DFT results

Formula	Space group	System	Functional	V/N [Å^3/atom]	lab value
rhombohedral CuScO2	-	-	r²SCAN+SOC	12.7	volume = 12.75 Å³/atom (diffraction)
ScAg2Cd	Fm-3m	-	r²SCAN	18.9	-
La2YTi3O9 (lanthanum yttrium titanium oxide)	P-3m1	pressurized to 6 GPa	GGA-PBE	11.8	-
Laves phase CsBi2	-	-	PET-OMat-S (machine-learned potential)	39.6	-
V5Ni3Ga18	Cm	-	GGA-PBE	15.9	-
In2Ga3Al3N8	Pm	-	GGA-PBEsol	12.0	-
KAuS (potassium gold sulfide)	Cmcm	-	r²SCAN	27.5	volume = 26.89 Å³/atom (diffraction)
Hf2SSe3	P3m1	-1.5% biaxial strain in the (0001) plane	MACE-MPA-0+D3(BJ) (machine-learned potential)	22.7	-